Calculated properties

trigonal Cd3SeTe2 [P3m1, trigonal], +1% [0001] uniaxial strain by PET-MAD-S 1.6 (machine-learned potential) => average volume per atom 33 Å³/atom
rhombohedral cobalt aluminide [R-3m, rhombohedral], (0001) biaxial strain, ε = -1% by MACE-MPA-0 (machine-learned potential) => average volume per atom 12 Å³/atom
orthorhombic Ag5NiSn2 [Pmmn, orthorhombic], (100) biaxial strain, ε = +0.8% by DFT-PBEsol => theoretical band gap 0.0 eV
tetragonal Cs2Ge2Cl3Br3 [P-4m2, tetragonal] by PET-OMAD-S (machine-learned potential) (remark: without LO-TO splitting) => highest phonon wavenumber at q = 0 (without LO–TO splitting) 190 1/cm
rhombohedral Ga5PAs4 [R3m, rhombohedral], (0001) biaxial strain, ε = +0.5% by DFT (LDA) => hole effective mass mh* harmonically averaged over directions 0.076 m0
CdI2-type zirconium diselenide, in the SnSe2 lattice by PBE+D3(BJ) => incompressibility 29 GPa
rhombohedral Ga4PAs3 [R3m, rhombohedral] by DFT-HSE06 => theoretical direct band gap 1.642 eV [measured: Ga4PAs3 (alloy, F-43m): band gap = 1.72 eV (film, photoluminescence)]
SiO2 [Pna21] by RPBE => theoretical direct band gap 5.840 eV [measured: SiO2 (P42/mnm): optical gap = 8.75 eV (single crystal, 290 K, optical absorption threshold)]